Computed values

* Hf2ZrSiS8 in Cm: MACE-MPA-0 (machine-learned potential) volume 24 Å³ per atom
* Ge5S2Se3 in C2/m, monoclinic, at a pressure of 0.5 GPa: PBEsol volume 20 Å³ per atom
* gold manganese antimonide (AuMnSb) in I-4m2, tetragonal: r2SCAN volume 22 Å³ per atom; vs measured: AuMnSb (F-43m): volume 21.58 Å³/atom (diffraction)
* WMoO6 in P4/mmm, P4/mmm order with 67% unlike pairs: PBEsol volume 14 Å³ per atom
* lanthanum zinc titanium oxide (La2ZnTiO6) in P4/mmm, tetragonal: PET-OMat-S (machine-learned potential) volume 12 Å³ per atom; vs measured: La2ZnTiO6 (P21/c): volume 12.33 Å³/atom (diffraction)
* GeSnC2 in P-6m2, hexagonal: LDA volume 16 Å³ per atom
* Ca5MnAl4Ge5 in P3m1: PBE volume 23 Å³ per atom
* indium sodium oxide (InNaO) in P4/mmm, tetragonal: PBEsol volume 17 Å³ per atom